Simulation summary

Within MACE-MPA-0 (machine-learned potential), PtAuAg₂ in R-3m (1 + 1 superlattice) is found to have an elastic constant C44 of 24.74 GPa, a Poisson's ratio (Hill) of 0.372, a polycrystalline longitudinal sound velocity of 3.497 km s⁻¹, a transverse wave speed cT in a polycrystalline solid of 1.581 km s⁻¹ and a Debye temperature derived from elastic moduli of 206.0 K.
Within PET-MAD-S 1.6 (machine-learned potential), AgHfZrPd in P4mm is found to have an elastic constant C44 of 72.77 GPa, a maximum zone-centre vibrational frequency of the computational cell of 175.0 cm-1, a Poisson's ratio (Hill) of 0.316, a polycrystalline longitudinal sound velocity of 4.061 km s⁻¹, a transverse wave speed cT in a polycrystalline solid of 2.105 km s⁻¹ and a Debye temperature derived from elastic moduli of 262.4 K.
Within SevenNet-l3i5 (machine-learned potential), Pd₂AgAl in P4/mmm is found to have an elastic constant C44 of 40.71 GPa, a maximum zone-centre vibrational frequency of the computational cell of 361.8 cm-1, a Poisson's ratio (Hill) of 0.382, a polycrystalline longitudinal sound velocity of 4.659 km s⁻¹, a transverse wave speed cT in a polycrystalline solid of 2.036 km s⁻¹ and a Debye temperature derived from elastic moduli of 272.7 K.
Within SevenNet-0 (machine-learned potential), Hg5ZnSe2Te4 in P3m1 is found to have an elastic constant C44 of 7.95 GPa, a maximum zone-centre vibrational frequency of the computational cell of 184.2 cm-1, a Poisson's ratio (Hill) of 0.388, a polycrystalline longitudinal sound velocity of 2.586 km s⁻¹, a transverse wave speed cT in a polycrystalline solid of 1.105 km s⁻¹ and a Debye temperature derived from elastic moduli of 115.2 K.
Within MACE-MPA-0 (machine-learned potential), Ta₄MnP in P4/mcc is found to have an elastic constant C44 of 89.41 GPa, a maximum zone-centre vibrational frequency of the computational cell of 269.8 cm-1, a Poisson's ratio (Hill) of 0.349, a polycrystalline longitudinal sound velocity of 5.342 km s⁻¹, a transverse wave speed cT in a polycrystalline solid of 2.572 km s⁻¹ and a Debye temperature derived from elastic moduli of 342.6 K.
hexagonal GaP was studied in DFT-HSE06, where its elastic constant C44 equals 47.09 GPa, its Poisson's ratio (Hill) equals 0.236, its empirically predicted hardness HV equals 8.620 GPa, its polycrystalline longitudinal sound velocity equals 6.334 km s⁻¹, its transverse wave speed cT in a polycrystalline solid equals 3.725 km s⁻¹ and its Debye temperature derived from elastic moduli equals 450.4 K. In the lab, GaP (F-43m) shows a Knoop hardness of 9.45 GPa (25 g load, varies by ±1550 MPa with indenter orientation), a longitudinal speed of sound of 6.32 km/s (298 K) and a transverse speed of sound of 3.75 km/s. In the lab, GaP (zincblende, F-43m) shows a Poisson's ratio of 0.307 and a Debye temperature of 450 K.
Within PET-OMat-S (machine-learned potential), Cr3Sn in P63/mmc is found to have an elastic constant C44 of 60.71 GPa, a maximum zone-centre vibrational frequency of the computational cell of 278.4 cm-1, a Poisson's ratio (Hill) of 0.325, a polycrystalline longitudinal sound velocity of 5.304 km s⁻¹, a transverse wave speed cT in a polycrystalline solid of 2.702 km s⁻¹ and a Debye temperature derived from elastic moduli of 372.6 K.
HfZrNi2Ge4 in P4mm was studied in MACE-MPA-0 (machine-learned potential), where its elastic constant C44 equals 91.01 GPa, its Poisson's ratio (Hill) equals 0.254, its polycrystalline longitudinal sound velocity equals 4.981 km s⁻¹, its transverse wave speed cT in a polycrystalline solid equals 2.861 km s⁻¹ and its Debye temperature derived from elastic moduli equals 373.7 K.
Within SevenNet-0 (machine-learned potential), Ti₂GaC in R3m is found to have an elastic constant C44 of 59.61 GPa, a maximum zone-centre vibrational frequency of the computational cell of 554.1 cm-1, a Poisson's ratio (Hill) of 0.305, a polycrystalline longitudinal sound velocity of 6.577 km s⁻¹, a transverse wave speed cT in a polycrystalline solid of 3.482 km s⁻¹ and a Debye temperature derived from elastic moduli of 483.0 K.
Within PET-OMat-S (machine-learned potential), Nb₂RuCo₃ in R-3m is found to have an elastic constant C44 of 96.54 GPa, a Poisson's ratio (Hill) of 0.308, a polycrystalline longitudinal sound velocity of 6.098 km s⁻¹, a transverse wave speed cT in a polycrystalline solid of 3.209 km s⁻¹ and a Debye temperature derived from elastic moduli of 449.3 K.
MnFeNi₄Si₂ in P4/mmm was studied in MACE-MPA-0 (machine-learned potential), where its elastic constant C44 equals 94.63 GPa, its maximum zone-centre vibrational frequency of the computational cell equals 317.8 cm-1, its Poisson's ratio (Hill) equals 0.332, its polycrystalline longitudinal sound velocity equals 6.086 km s⁻¹, its transverse wave speed cT in a polycrystalline solid equals 3.049 km s⁻¹ and its Debye temperature derived from elastic moduli equals 455.1 K.
Within PET-MAD-S 1.6 (machine-learned potential), MgHf2 in R-3m is found to have an elastic constant C44 of 28.72 GPa, a maximum zone-centre vibrational frequency of the computational cell of 224.9 cm-1, a Poisson's ratio (Hill) of 0.291, a polycrystalline longitudinal sound velocity of 3.488 km s⁻¹, a transverse wave speed cT in a polycrystalline solid of 1.895 km s⁻¹ and a Debye temperature derived from elastic moduli of 222.7 K.
Within PET-OMAD-S (machine-learned potential), Ba₂MgCu₃P₄ in P-4m2 is found to have an elastic constant C44 of 58.88 GPa, a maximum zone-centre vibrational frequency of the computational cell of 328.8 cm-1, a Poisson's ratio (Hill) of 0.266, a polycrystalline longitudinal sound velocity of 4.821 km s⁻¹, a transverse wave speed cT in a polycrystalline solid of 2.721 km s⁻¹ and a Debye temperature derived from elastic moduli of 340.9 K.
Zr₂WGe₂ in P4/mbm was studied in PET-MAD-S 1.6 (machine-learned potential), where its elastic constant C44 equals 103.0 GPa, its maximum zone-centre vibrational frequency of the computational cell equals 280.4 cm-1, its Poisson's ratio (Hill) equals 0.216, its polycrystalline longitudinal sound velocity equals 5.350 km s⁻¹, its transverse wave speed cT in a polycrystalline solid equals 3.219 km s⁻¹ and its Debye temperature derived from elastic moduli equals 406.5 K.
Ta₄WRu₃ in P4/mmm was studied in PET-MAD-S 1.6 (machine-learned potential), where its elastic constant C44 equals 87.19 GPa, its maximum zone-centre vibrational frequency of the computational cell equals 189.6 cm-1 and its Poisson's ratio (Hill) equals 0.329.
NiAs-type BaO in P63/mmc was studied in rigid-ion Morse (force field), where its elastic constant C44 equals 34.29 GPa, its Poisson's ratio (Hill) equals 0.294, its polycrystalline longitudinal sound velocity equals 3.878 km s⁻¹, its transverse wave speed cT in a polycrystalline solid equals 2.096 km s⁻¹ and its Debye temperature derived from elastic moduli equals 252.9 K. In the lab, BaO (Fm-3m) shows a Poisson's ratio of 0.297 (isotropic average of measured elastic constants) and a Debye temperature of 320 K. In the lab, BaO (rock salt, Fm-3m) shows a longitudinal speed of sound of 4.523 km/s (298 K, adiabatic, Hill average of single-crystal constants, ultrasonic pulse) and a transverse speed of sound of 2.436 km/s (single crystal, 298 K, Hill average from single-crystal constants, ultrasonic pulse).
Within MACE-MPA-0 (machine-learned potential), Co₆NiPt in P4/mmm (1 + 1 superlattice) is found to have an elastic constant C44 of 134.3 GPa, a Poisson's ratio (Hill) of 0.279, a polycrystalline longitudinal sound velocity of 5.678 km s⁻¹, a transverse wave speed cT in a polycrystalline solid of 3.145 km s⁻¹ and a Debye temperature derived from elastic moduli of 459.9 K.
Within rVV10, AcHClI in R3m is found to have an elastic constant C44 of 9.24 GPa and a Poisson's ratio (Hill) of 0.258.
wurtzite GeC in P6₃mc was studied in PBEsol+D3(BJ), where its elastic constant C44 equals 117.0 GPa, its Poisson's ratio (Hill) equals 0.172, its empirically predicted hardness HV equals 22.27 GPa, its polycrystalline longitudinal sound velocity equals 7.939 km s⁻¹, its transverse wave speed cT in a polycrystalline solid equals 4.996 km s⁻¹ and its Debye temperature derived from elastic moduli equals 717.3 K.
Within BLYP, InBiSe₂ in R-3m is found to have an elastic constant C44 of 18.53 GPa, a Poisson's ratio (Hill) of 0.257, a polycrystalline longitudinal sound velocity of 2.936 km s⁻¹, a transverse wave speed cT in a polycrystalline solid of 1.678 km s⁻¹ and a Debye temperature derived from elastic moduli of 173.2 K.
MoPd₃ in I4/mmm was studied in PET-OMat-S (machine-learned potential), where its elastic constant C44 equals 116.9 GPa, its maximum zone-centre vibrational frequency of the computational cell equals 206.8 cm-1, its Poisson's ratio (Hill) equals 0.320, its polycrystalline longitudinal sound velocity equals 5.296 km s⁻¹, its transverse wave speed cT in a polycrystalline solid equals 2.725 km s⁻¹ and its Debye temperature derived from elastic moduli equals 367.8 K.
Within SevenNet-0 (machine-learned potential), MnIr₂Co in P4/mmm is found to have an elastic constant C44 of 97.61 GPa, a Poisson's ratio (Hill) of 0.362, a polycrystalline longitudinal sound velocity of 4.479 km s⁻¹, a transverse wave speed cT in a polycrystalline solid of 2.084 km s⁻¹ and a Debye temperature derived from elastic moduli of 298.9 K.
WNi₃ in P4/mmm was studied in PET-OMat-S (machine-learned potential), where its elastic constant C44 equals 137.0 GPa, its maximum zone-centre vibrational frequency of the computational cell equals 259.4 cm-1, its Poisson's ratio (Hill) equals 0.326, its polycrystalline longitudinal sound velocity equals 5.126 km s⁻¹, its transverse wave speed cT in a polycrystalline solid equals 2.603 km s⁻¹ and its Debye temperature derived from elastic moduli equals 377.9 K.
Within MACE-MPA-0 (machine-learned potential), Zr₄Mn in I4/m is found to have an elastic constant C44 of 17.43 GPa, a Poisson's ratio (Hill) of 0.384, a polycrystalline longitudinal sound velocity of 4.285 km s⁻¹, a transverse wave speed cT in a polycrystalline solid of 1.862 km s⁻¹ and a Debye temperature derived from elastic moduli of 228.9 K.